ordered Mg₀.₅Zn₀.₅O in P3m1 was studied in SevenNet-l3i5 (machine-learned potential), where its atomic volume equals 12.3 Å^3/atom.

antiperovskite Fe₃RhN ((001) plane strained biaxially by -0.5%) was studied in DFT (PBEsol), where its atomic volume equals 10.7 Å^3/atom.

Within rigid-ion Morse (force field), Mg₂SiO₄ in I4/mmm is found to have an atomic volume of 9.6 Å^3/atom. Experimentally, Mg2SiO4 (Pnma) has a volume of 10.34 Å³/atom (diffraction).

Within MACE-MPA-0 (machine-learned potential), NiCo2Si2 in P3m1 is found to have an atomic volume of 11.9 Å^3/atom.